Compound & Space group & Case & lab value & Theory & Remark & Result \\
\hline
InGaMgO4 & R3m & (11-20) surface, 6.7 Å film & - & GGA-PBE & - & electron affinity 4.31 eV \\
LaFeSi (lanthanum iron silicide) & P4/nmm, No. 129 & neutral point defect V(La), supercell of 24 atoms & - & r²SCAN & - & electronic density of states near the Fermi level (within about 0.4 eV) 0.772 states/eV per atom \\
Ti6MoWC2N2 & C2, No. 5 & - & - & PET-MAD-S 1.6 (machine-learned potential) & - & compression modulus 200 GPa \\
Li2Ag5 intermetallic & C2/m, No. 12 & (100) face, film thickness 4.9 Å & - & GGA-PBE & - & electronic density of states near the Fermi level (within about 0.2 eV) 0.274 states/eV per atom \\
sinoite (Si2N2O) & - & - & a = 8.872, b = 5.492, c = 4.849 Å (diffraction, on the paper's own axes), density 2.84 g/cm³ (sinoite, calculated density) & GGA-PBEsol & - & lattice constant a 8.921 Å; b lattice parameter 5.518 Å; lattice parameter c 4.865 Å; crystallographic density D_x 2.779 g cm⁻³; nearest-neighbor distance averaged over all atoms 1.669 Å; minimum atomic pair distance r_min 1.631 Å \\
ZnCd3Se4 & I-42m & - & - & MACE-MPA-0+D3(BJ) (machine-learned potential) & doubtful: it relaxed to a cell whose proportions differ from the given one's by over 8% & isotropic shear modulus μ (Hill approximation) 11.20 GPa; VRH Young's modulus 28.48 GPa; enthalpy of mixing ΔH_mix from the P4/nmm end members ZnSe and CdSe 18.14 meV atom⁻¹ \\
PrScAgZn intermetallic & P4mm, No. 99 & - & - & r²SCAN & - & total magnetic moment per atom 0.65 μ_B/atom \\
L10 NiFe & P4/mmm & (110) surface, 10.5 Å film & - & PW91 & doubtful: it includes the strain energy of another functional's geometry & γ_surf 2.51 J/m2 \\
NbWMo intermetallic & Fmm2, No. 42 & (010) face, film thickness 11.3 Å & - & GGA-PBE & - & work function Φ 4.74 eV \\
Au5Sn intermetallic & R32, No. 155 & - & - & GGA-PBE & doubtful & electronic density of states near the Fermi level (within about 0.4 eV) 0.242 states/eV per atom \\
LiAlS2 (lithium aluminum sulfide) & R3m, No. 160 & - & - & PBE+D4 & - & average electron effective mass 0.27 m_0 \\
ordered CsI0.5Br0.5 & P4/mmm, No. 123 & - & - & GGA-PBE & - & volume 47.0 Å³ per atom \\
ScIn2AlO6 (scandium indium aluminum oxide) & R3, No. 146 & point defect Cd(Al), 1 out of 4 & - & GGA-PBE & - & energy of substitution 6.87 eV \\
corundum-type Ti2O3(0001) surface & R-3c, No. 167 & film thickness 9.3 Å & - & RPBE & - & electronic density of states near the Fermi level (within about 0.2 eV) 1.087 states/eV per atom \\
Na4MgCdCl8 (sodium magnesium cadmium chloride) & P2/m, No. 10 & - & - & PW91 & doubtful: it includes the strain energy of another functional's geometry & ΔH_f -1.72 eV atom⁻¹ \\
ordered GaTe0.5Se0.5 & P6_3mc, No. 186 & neutral point defect V(Te), 32-atom cell, μ_i = μ_i(pure element) & - & rev-vdW-DF2 & - & ΔE_f 2.13 eV \\
PtNiSi (platinum nickel silicide) & F-43m, No. 216 & (110) face, film thickness 3.9 Å & - & GGA-PBE & - & electronic density of states near the Fermi level (within about 0.2 eV) 0.574 states/eV per atom \\
alpha-Zr(0001) surface & P6_3/mmc, No. 194 & film thickness 10.2 Å & Zr (P63/mmc): work function 3.93 eV (photoelectric) & optB88-vdW & - & work function Φ 3.76 eV \\
Fe3Sn intermetallic & P6_3/mmc, No. 194 & (0001) face, film thickness 4.3 Å & - & MACE-MPA-0 (machine-learned potential) & - & γ_surf 1.29 J/m2 \\
Sc5AlN6 & C2/m & (100) surface, 6.6 Å film & - & GGA-PBE & - & computed band gap 0.43 eV \\
Ga2AlAs2Sb(100) surface & Imm2, No. 44 & film thickness 8.4 Å & - & GGA-PBE & - & IP 4.80 eV \\
HfZrO4 & Pc & neutral Zr vacancy, 24-atom cell, from the pure elements & - & GGA-PBEsol & - & ΔE_f 17.03 eV \\
ordered PbS0.5Se0.5(110) surface & P4/mmm, No. 123 & film thickness 9.0 Å & - & PET-OMAD-S (machine-learned potential) & - & γ_surf 0.29 J/m2 \\
W2MoS3Se3 & - & point defect P(Se) (site 3 of 3) in a sheet, P doping level: 11.1% & - & GGA-PBEsol & doubtful: the moment doesn't fit the electron count, so bands are partly filled on this k-mesh & computed maximum gap around the Fermi energy 1.648 eV; computed ε(lowest unoccupied) − ε(highest occupied) 0.000 eV \\